Simulation summary

| crystal | symmetry | experimental value | theory | remark | result |
|---|---|---|---|---|---|
| Rh | Fm-3m | C44 = 184.1 GPa (single crystal, 300 K) | optB86b-vdW | - | C33 439 GPa; C44 196 GPa; C66 196 GPa |
| hcp thulium | P6_3/mmc | C33 = 81.5 GPa (ultrasonic velocities at room temperature), C44 = 28.2 GPa (ultrasonic velocities at room temperature) | PBEsol | - | C33 97.3 GPa; C44 31.8 GPa; C66 32.5 GPa |
| diaspore (aluminum oxide hydroxide) | Pnma | - | rVV10 | - | C33 250 GPa; C44 89.8 GPa; C66 116 GPa |
| rhombohedral bismuth triselenide | R-3m | - | revPBE+D3 | - | C33 55.2 GPa; C44 36.5 GPa; C66 34.0 GPa |
| niningerite (magnesium monosulfide) | - | - | r2SCAN+rVV10 | - | C33 157 GPa; C44 60.5 GPa; C66 60.5 GPa |
| Bi12SiO20 | I23 | C44 = 24.7 GPa (cubic, single crystal, 298 K) | rev-vdW-DF2 | - | C33 125 GPa; C44 25.8 GPa; C66 25.8 GPa |
| tetragonal zircon bismuth orthovanadate | - | - | HSE06+D3 | - | C33 307 GPa; C44 39.7 GPa; C66 8.9 GPa |
| orthorhombic CuSe3Br | Pmna | - | OFR2 | - | C33 57.7 GPa; C44 14.2 GPa; C66 7.8 GPa |
| gadolinium gallium garnet (GGG) | - | C44 = 90.2 GPa (garnet, single crystal, 293 K) | PBEsol | - | C33 269 GPa; C44 83.1 GPa; C66 83.1 GPa |
| C15 Laves phase V2Ta | - | - | r2SCAN0 | - | C33 312 GPa; C44 97.1 GPa; C66 97.1 GPa |
| NbFeSb | F-43m | - | vdW-DF2 | - | C33 248 GPa; C44 51.9 GPa; C66 51.9 GPa |
| α-tungsten monocarbide | - | C33 = 972 GPa (single crystal), C44 = 328 GPa (single crystal) | r2SCAN | - | C33 998 GPa; C44 315 GPa; C66 247 GPa |
| monoclinic KPb2Cl5 (potassium lead chloride) | P2_1/c | - | MS2 | it relaxed far from the starting structure | C33 38.5 GPa; C44 12.5 GPa; C66 14.5 GPa |
| CsCl-type caesium bromide | - | C44 = 7.5 GPa (CsCl structure, single crystal, 298 K, adiabatic, ultrasonic) | PBE0 | - | C33 28.5 GPa; C44 5.7 GPa; C66 5.7 GPa |
| PdCrO2 | R-3m | - | HSEsol | - | C33 621 GPa; C44 54.5 GPa; C66 85.7 GPa |
| Bi12GeO20 | I23 | C44 = 25.5 GPa (single crystal, constant electric field) | vdW-DF2 | - | C33 99.4 GPa; C44 20.8 GPa; C66 20.8 GPa |
| cubic Al2Mn3Si3O12 | Ia-3d | C44 = 95 GPa (295 K, Brillouin scattering) | revPBE | - | C33 254 GPa; C44 75.1 GPa; C66 75.1 GPa |
| cubic KF (potassium fluoride) | Fm-3m | C44 = 12.32 GPa (single crystal, 300 K) | HSE06 | - | C33 65.5 GPa; C44 14.0 GPa; C66 14.0 GPa |
| matlockite-type strontium fluoride chloride | - | C33 = 76.8 GPa (ultrasonic and Brillouin scattering), C44 = 28.7 GPa (ultrasonic and Brillouin scattering) | r2SCAN | - | C33 76.0 GPa; C44 29.4 GPa |
| magnesite (magnesium carbonate) | R-3c | C33 = 157 GPa (Brillouin scattering), C44 = 54.8 GPa (ultrasonic), C66 = 93 GPa (Brillouin scattering) | optB86b-vdW | - | C33 150 GPa; C44 56.2 GPa; C66 91.5 GPa |
| brucite MDH | P-3m1 | C33 = 46.3 GPa (brucite, trigonal, single crystal, 300 K, Brillouin scattering), C44 = 21.7 GPa (brucite, trigonal, single crystal, 300 K, Brillouin scattering) | MS2 | - | C33 58.4 GPa; C44 26.7 GPa; C66 60.4 GPa |
| skutterudite Ru4LaSb12 | - | - | r2SCAN+rVV10 | - | C33 216 GPa; C44 45.9 GPa; C66 45.9 GPa |
| rock-salt strontium monoselenide | Fm-3m | - | HSE06 | - | C33 98.7 GPa; C44 22.7 GPa; C66 22.7 GPa |
| zincite (zinc monoxide) | - | C33 = 218 GPa (zincite, single crystal, 298 K), C44 = 42 GPa (wurtzite), C66 = 43.9 GPa (wurtzite, single crystal) | rev-vdW-DF2 | - | C33 210 GPa; C44 36.0 GPa; C66 39.5 GPa |